Calculations on rocksalt zirconium monocarbide with DFT (PBE) yield an average volume per atom of 13.2 A^3/atom. Experimentally, ZrC (Fm-3m) has a volume of 12.98 Å³/atom (298 K, diffraction).